Calculated properties

1. Ni3OsO6 (R3): r²SCAN+U volume 10.1 Å³ per atom
2. TaNi3 (P4/mmm): r2SCAN volume 12.0 Å³ per atom [experiment: TaNi3 (Pmmn): volume = 12.22 Å³/atom (diffraction)]
3. Li4OsTaO7 (P1): r2SCAN volume 9.9 Å³ per atom
4. V2OsSi (P42/mmc): r2SCAN volume 12.9 Å³ per atom
5. NaLiSO4 (I-4): r2SCAN volume 11.8 Å³ per atom [experiment: NaLiSO4 (P31c): volume = 11.83 Å³/atom (296 K, diffraction)]
6. NaLiSiF6 (P-31c): r2SCAN volume 11.1 Å³ per atom
7. Be11C4N2 (R-3m): r2SCAN volume 7.1 Å³ per atom
8. Rb2K4O3 (Immm): r2SCAN volume 22.9 Å³ per atom
9. CH2SCl4 (P-1): r²SCAN+D4 volume 19.2 Å³ per atom
10. NaMgSb (P63/mmc): HSEsol volume 25.2 Å³ per atom [experiment: NaMgSb (P4/nmm): volume = 27.57 Å³/atom (diffraction)]
11. Ni3SnBiS2 (R-3m): r2SCAN volume 17.2 Å³ per atom
12. BaCuP (P63/mmc): HSE06 volume 23.6 Å³ per atom
13. titanous chloride (C2/m): r²SCAN+U+rVV10 volume 24.2 Å³ per atom [experiment: volume = 23.39 Å³/atom (diffraction)]
14. CoPtO3 (Fddd): r²SCAN+U volume 11.4 Å³ per atom
15. calcite-type gallium orthoborate (R-3c): r²SCAN0 volume 8.4 Å³ per atom [experiment: volume = 8.53 Å³/atom (100 K, diffraction)]
16. KNiPS4 (I4/mcm): r2SCAN volume 26.2 Å³ per atom
17. sulvanite-type copper tantalum selenide (P-43m): r2SCAN volume 22.7 Å³ per atom
18. KCuTe2 (P4/nmm): r2SCAN volume 29.6 Å³ per atom
19. RbCaCl3 (Pnma): r2SCAN volume 30.1 Å³ per atom
20. Tb2Ru2CuSi (C2/m): r2SCAN volume 17.0 Å³ per atom
21. PH3Cl2 (R3m): r²SCAN+D4 volume 16.4 Å³ per atom
22. Pt5Cu4Sb (P4/m): r2SCAN volume 14.3 Å³ per atom
23. VMnRh2 (Fm-3m): r2SCAN volume 13.9 Å³ per atom
24. ordered LiGe0.5Si0.5 (I-4): r2SCAN volume 16.3 Å³ per atom